First-principles data

When zinc-blende ZnSe in F-43m (at 1.5 GPa) is calculated with PBEsol, the lattice parameter a is 5.590 Å, the theoretical density is 5.488 g/cm³, the nearest-neighbor distance averaged over all atoms is 2.421 Å, the distance from zinc to the closest atom in its first coordination shell is 2.421 Å, the largest Zn–ligand distance in the first coordination shell is 2.421 Å and the relative volume variation is -2.120 %. As measured, ZnSe (cubic, F-43m) at ambient pressure has a density of 5.262 g/cm³ (single crystal, 298 K). As measured, ZnSe (sphalerite, F-43m) at ambient pressure has a = 5.668 Å (298 K).

When B1 NaF is calculated with PBEsol, the lattice parameter a is 4.628 Å, the theoretical density is 2.814 g/cm³, the nearest-neighbor distance averaged over all atoms is 2.314 Å and the average bond length from F to its 6 closest atoms is 2.314 Å. Experimentally, it has a = 4.634 Å (powder, X-ray diffraction) and a density of 2.799 g/cm³ (halite type, X-ray density).

When Heusler AlPd2Hf in Fm-3m, No. 225 (4 GPa) is calculated with PBEsol, the lattice parameter a is 6.301 Å, the theoretical density is 11.11 g/cm³, the nearest-neighbor distance averaged over all atoms is 2.729 Å, the distance from aluminum to the closest atom in its first coordination shell is 2.729 Å, the largest Al–ligand distance in the first coordination shell is 2.729 Å and the relative volume variation is -2.154 %. Measurements on AlPd2Hf (Fm-3m) at ambient pressure find a = 6.373 Å (polycrystal, powder X-ray diffraction).

We ran rev-vdW-DF2 on CdCl2-type CdBr2 in R-3m, No. 166 ((0001) in-plane biaxial strain of -1.2%) and found that its lattice parameter a is 3.960 Å, its cell length c is 19.04 Å, its theoretical density is 5.245 g/cm³, its nearest-neighbor distance averaged over all atoms is 2.793 Å, its distance from cadmium to the closest atom in its first coordination shell is 2.793 Å and its largest Cd–ligand distance in the first coordination shell is 2.793 Å. As measured, unstrained CdBr2 (R-3m) has a = 3.95 Å and a density of 5.19 g/cm³ (298 K).